crystal, space group, case, method, remark, result, experiment
C6H14Se5, C2, at 3 gigapascals, r²SCAN, -, calculated minimum direct band gap 3.229 eV, -
CuNbO3, C2/m, +4.5% uniaxial strain parallel to [100], AM05, -, calculated minimum direct band gap 1.291 eV, "unstrained CuNbO3 (C2/m): smallest direct gap = 2.09 eV (powder, diffuse reflectance)"
CdZnTe2, Pna21, -, PBE0, -, calculated minimum direct band gap 2.445 eV, -
InVO4, Cmcm, "+3% biaxial strain in the (001) plane, other dimensions held", HSE, -, calculated minimum direct band gap 4.682 eV; hole effective mass m_h* harmonically averaged over directions 2.017 m0; energy relative to the unstrained structure 17.70 meV atom⁻¹; direction-averaged in-plane stress σ_ip (positive for tension) 6.642 GPa, -
PoSe2, R-3m, "uniaxially strained by +3% along [1-100], zero transverse strain", HSE, -, calculated minimum direct band gap 0.776 eV, -
As4B2GaIn, Cm, at 2.5 gigapascals, GGA-PBEsol, doubtful: the gap is so narrow that the bands may be crossed or inverted, calculated minimum direct band gap 0.131 eV, -
C4H12I4N2, P-1, at 6 GPa, HSE, -, calculated minimum direct band gap 2.537 eV, -
LaAuTiO4, P4/nmm, at 9 GPa, MGGAC, doubtful: the gap is so narrow that the bands may be crossed or inverted, calculated minimum direct band gap 1.313 eV, -
barium platinate, P63/mmc, -, DD-r2SCANH, -, calculated minimum direct band gap 4.544 eV, -
S2Sb, C2/m, "under biaxial strain of +3% in the (001) plane, other dimensions fixed", HSE06+D3(BJ), -, calculated minimum direct band gap 1.891 eV, -
SiSn, P4122, -, B1WC, -, calculated minimum direct band gap 0.650 eV, -
InGa7Se7S, P3m1, -, HSE06@PBE, -, calculated minimum direct band gap 1.612 eV, -
C10H6O6, C2/c, at 0.5 gigapascals, evGW0@r2SCAN, -, calculated minimum direct band gap 4.985 eV, -
Rb2Si2Se5, C2/c, -, GW (G0W0 from PBEsol), -, calculated minimum direct band gap 3.847 eV, -
cadmium(II) selenide, R3m, -, HSE, -, calculated minimum direct band gap 1.547 eV, CdSe (P63mc): band gap = 1.74 eV (300 K)
α-Bi2O5Se, -, "[001], [100] shear strain component = +5.4%", MVS, -, calculated minimum direct band gap 3.607 eV, -
C6H2I2N2O, P212121, -, DD-r2SCANH, -, calculated minimum direct band gap 3.612 eV, -
CsKPbZn, Ama2, -, HSE, -, calculated minimum direct band gap 0.708 eV, -
SnSSe, P63mc, -, GW (G0W0 from PBE), -, calculated minimum direct band gap 1.675 eV, -
CaO3Sb, R-3, using the CaBiO3 cell parameters, Hartree-Fock, -, calculated minimum direct band gap 9.482 eV, -
CdTe4Zn3, P-4m2, -, HSE12, -, calculated minimum direct band gap 2.455 eV, -
parawollastonite-type cadmium metasilicate, -, -1% uniaxial strain parallel to [010], HSE, -, calculated minimum direct band gap 4.459 eV, "unstrained CdSiO3 (P21/c): band gap = 5.1 eV (powder, 10 K, synchrotron UV-VUV luminescence excitation edge)"
Al2SSe, P2/m, -, DD-RSH-CAM, -, calculated minimum direct band gap 2.809 eV, -
C4H8I4Sn, P-421c, under biaxial strain of +1.5% in the (110) plane, r2SCAN+D3(BJ), -, calculated minimum direct band gap 3.372 eV, -